First-principles data

When elpasolite Cs2NaYCl6 is calculated with DFT-PBE, the atomic volume is 32 Å³/atom. As measured, it has a volume of 30.97 Å³/atom (diffraction).